Within PBEsol, In4GaAlSb6 [Cm] (+3% uniaxial strain along [100], other dimensions held) is found to have a calculated energy gap of 0.00 eV.

Within r²SCAN, marcasite-type RuSb2 [Pnnm] (+2% biaxial strain in the (001) plane) is found to have a calculated energy gap of 0.20 eV. As measured, unstrained RuSb2 (marcasite, Pnnm) has a band gap of 0.29 eV (single crystal, electrical resistivity).